Computed values

Formula, Symmetry, System, Method, Remark, Result, experiment
Ga4P3N, "Pm-3m, #221", -, HSE06 hybrid DFT, doubtful: the cell and its end members may not have kept one structure, excess enthalpy over a mechanical mixture of Fm-3m GaN and Fm-3m GaP 303.3 meV atom⁻¹, -
rhombohedral moly disulfide, -, under 2 GPa, PET-MAD-S 1.6+D3(BJ) (machine-learned potential), -, atomic volume 17 Å3/atom, MoS2 (R3m) at ambient pressure: volume 17.73 Å³/atom (diffraction)
Mg2ScZn, "F-43m, #216", -, GGA-PBEsol, -, lowest Γ-point phonon frequency excluding acoustic modes (imaginary reported as negative) 139.7 cm^-1; λ 0.259; electron mean free path λ (300 K) 9.947 nm, -
Ba2VO4, "I4/mmm, #139", +2% biaxial strain parallel to (100), GGA-PBEsol, -, lowest Γ-point phonon frequency excluding acoustic modes (imaginary reported as negative) 95.40 cm^-1, -
Mg2TaO3, "C2/m, #12", -, MGGAC, -, density of states within about 0.4 eV of the Fermi energy 0.295 states/eV per atom, -
Tl2PtBr2Cl4, "I4/mmm, #139", -, GGA-PBEsol, doubtful, average electronic part of the relative permittivity 4.999; mean long-wavelength refractive index 2.236, -
WMoAl10, "P312, #149", -, WC, -, atomic volume 15 Å3/atom, -
barium metaantimonate, "P4/mmm, #123", +1% biaxial strain parallel to (001), GGA-PBEsol, -, lowest Γ-point phonon frequency excluding acoustic modes (imaginary reported as negative) 104.4 cm^-1, -
4H-SiC, P63mc, at 10 GPa, r2SCAN meta-GGA, -, a 3.036 Å; lattice constant c 9.937 Å; D_calc 3.358 g cm⁻³; mean distance to the closest neighbouring atom 1.859 Å; smallest first-neighbour distance of carbon 1.857 Å; longest C bond length in the first coordination shell 1.868 Å, "SiC (4H, P63mc) at ambient pressure: a = 3.08 Å (may contain about 1 at% Al, X-ray diffraction); SiC (mixed 4H and 6H, P63mc) at ambient pressure: density 3.21 g/cm³ (ceramic, sintered with 1.5 wt% C added, about 0.6 wt% O in powder)"
NaAgS, "P4/nmm, #129", -, PET-OMAD-S (machine-learned potential), -, c44 19.19 GPa; Hill-averaged Poisson ratio 0.296; aggregate compressional wave velocity VP 3.984 km/s; transverse acoustic velocity vT in polycrystalline form 2.145 km/s; elastic-constant Debye temperature TD 266.4 K, -
TiNbWAl, "P4mm, #99", under 5 GPa, r2SCAN meta-GGA, -, a 3.249 Å; lattice constant c 6.065 Å; D_calc 9.119 g cm⁻³; mean distance to the closest neighbouring atom 2.733 Å; smallest first-neighbour distance of aluminum 2.761 Å; longest Al bond length in the first coordination shell 3.249 Å, -
Ge3P4, "Fd-3m, #227", -, HISS, -, atomic volume 19 Å3/atom, -
InGa3AsSb3, R3m, -, HSE12, -, density of states within about 0.2 eV of the Fermi energy 0.024 states/eV per atom, -
CdHgS2, "P-4m2, #115", -, r2SCAN meta-GGA, -, lattice contribution to the c-axis thermal conductivity at 300 K 1.108 W/m·K, -
CaIr2SiP, I4mm, -, GGA-PBEsol, -, resistivity–mean free path product in the basal plane 21.29 10⁻¹⁶ Ω m²; out-of-plane (c-axis) ρλ product 15.52 10⁻¹⁶ Ω m²; Hill-averaged Poisson ratio 0.243; aggregate compressional wave velocity VP 5.452 km/s; transverse acoustic velocity vT in polycrystalline form 3.176 km/s; elastic-constant Debye temperature TD 417.0 K, -
HgMnSe2, "R3m, #160", -, r2SCAN meta-GGA, not the ground state, lowest Γ-point phonon frequency excluding acoustic modes (imaginary reported as negative) 18.08 cm^-1, -
Ir2Al2Ge, "P-3m1, #164", -, HSE06 hybrid DFT, without LO-TO splitting, highest phonon wavenumber at q = 0 (without LO–TO splitting) 364 cm^-1, -
MgPbGeO4, Pmc21, on the lattice of CdPbGeO4, HSE06 hybrid DFT, -, computed min. direct gap 0.910 eV, -
SrCaNI, "R3m, #160", -, GGA-PBEsol, -, atomic volume 24 Å3/atom, -
MgPt6Sn, "P4/mmm, #123", -, HSE06 hybrid DFT, without LO-TO splitting, highest phonon wavenumber at q = 0 (without LO–TO splitting) 292 cm^-1, -
Ir3Ru, "Pm-3m, #221", -, r2SCAN meta-GGA, -, D_calc 20.07 g cm⁻³; mean distance to the closest neighbouring atom 2.706 Å; a 3.827 Å; average Ru-site bond length (12 nearest neighbors) 2.706 Å, -
15R-ZnS, R3m, "-4.5% uniaxial strain along [1-100], other dimensions held", r2SCAN meta-GGA, -, εs 8, "unstrained ZnS (cubic, F-43m): static permittivity 8 (298 K)"
GeHfO3, "R3m, #160", -, vdW-DF-C09, -, computed energy gap 3.6 eV, -
Ba2CaB2O6, "R-3m, #166", -, r2SCAN meta-GGA, -, CBM effective mass 0.53 m_0, -
NaSbSe2, "R-3m, #166", -, Hartree-Fock, -, atomic volume 28 Å3/atom, -
copper zinc tin sulphide, "P-42c, #112", -, AM05, -, relative energy vs. the I-4 polymorph 3.57 meV atom⁻¹, -
Os2AlInO8, "P-1, #2", -, rev-vdW-DF2, doubtful: it includes the strain energy of another functional's geometry, enthalpy of formation -1.6 eV per atom, -
V2MoO8, "Cmm2, #35", [010] axis strained uniaxially by -1.5%, GGA-PBEsol, without LO-TO splitting, highest phonon wavenumber at q = 0 (without LO–TO splitting) 985 cm^-1, -
Ba2In2O5, P4/mmm, -, r2SCAN meta-GGA, -, enthalpy of formation -2.3 eV per atom, -
Ga7PAs6, "R3m, #160", -, DFT-LDA, doubtful: it includes the strain energy of another functional's geometry, enthalpy of formation -0.3 eV per atom, -
MgHg2ZnTe3S, "Cm, #8", -, HSE06 hybrid DFT, -, atomic volume 31 Å3/atom, -
ruthenium dinitride, "Pnnm, #58", [001] axis strained uniaxially by +3%, GGA-PBEsol, -, elastic strain energy 9.272 meV atom⁻¹; tension-positive uniaxial stress 11.04 GPa, -